| Crystal | Symmetry | Case | experiment | Method | Remark | Calculated band gap [eV] |
|---|---|---|---|---|---|---|
| Sc<sub>2</sub>Se | P6<sub>3</sub>mc | in the unit cell of Sc<sub>2</sub>S | - | r²SCAN+D3(BJ)-ATM | - | 0.00 |
| Ba2ZrTiO6 | Fm-3m | -1.5% uniaxial strain along [111] | unstrained Ba2ZrTiO6 (alloy, Pm-3m): band gap 3.3 eV (diffuse reflectance) | DFT (r2SCAN) | - | 2.75 |
| Mg2ZnAl6 | C2/m | - | - | HISS | - | 0.00 |
| WAgGa | P4/nmm | - | - | hybrid DFT (HSE06) | - | 0.00 |
| α-WSnO<sub>4</sub> | - | (100) biaxial strain, ε = +1.5% | unstrained WSnO4 (α, Pnna): band gap 1.7 eV (approximate) | DD-RSH-CAM | doubtful: the cell may not be fully relaxed | 2.85 |
| ZrTiMoPd | F-43m | in the unit cell of ZrTiMoCu | - | HISS | - | 0.00 |
| TiCd<sub>2</sub>Sn | P4/mmm | - | - | r²SCAN-L | - | 0.00 |
| Ga<sub>2</sub>AlPAs<sub>2</sub> | P3m1 | under 4 GPa | - | ωB97X | - | 6.26 |
| TiReS<sub>2</sub>Te<sub>2</sub> | P3m1 | - | - | DFT-LDA | - | 0.00 |
| LaPtAs | I4<sub>1</sub>md | (110) plane strained biaxially by +3%, remaining dimensions unchanged | - | HSE03 | - | 0.00 |
| KAgPtF<sub>6</sub> | P312 | - | - | DFT (PBEsol) | - | 2.19 |
| Mo<sub>3</sub>TeS<sub>2</sub>Se<sub>3</sub> | Cm | - | - | r²SCAN+rVV10 | - | 0.95 |
| AgCu | P4/nmm | - | - | hybrid DFT (HSE06) | - | 0.00 |
| ZrS<sub>2</sub>Br<sub>2</sub> | C2/m | - | - | PBE0-1/3 | - | 3.70 |
| SrCu2Te2 | Fmmm | - | - | hybrid DFT (HSE06) | - | 1.19 |
| CaHgCl2 | R-3m | +1.12% shear strain between [0001] and [11-20] | - | LC-ωPBE | - | 7.64 |